{"formula": "Co2Ti2Mg", "sg": "P4/mbm, #127", "xc": "DFT-PBE", "volume [Å³/atom]": 14.5}
{"formula": "delta-WN", "sg": "P-6m2, #187", "xc": "DFT-PBE", "volume [Å³/atom]": 10.4, "experiment": "volume 10.23 Å³/atom (diffraction)"}